Calculated properties

Formula, Symmetry, Functional, Remark, Result, measured
Ba3Mo2As4, P-1, DFT-r2SCAN, the magnetic order is undecided, net magnetic moment μ 0.04 μB/atom, -
orthorhombic CuGeO3, "Pmma, no. 51", r2SCAN+U, -, calculated band gap 2.52 eV, "band gap = 3.5 eV (orthorhombic chain germanate, optical absorption)"
Co2ZrSi, Fm-3m, DFT-r2SCAN, -, V/N 13.2 A^3/atom, -
ScIn3S6, "C2/m, no. 12", r2SCAN+rVV10, -, net magnetic moment μ 0.00 μB/atom, -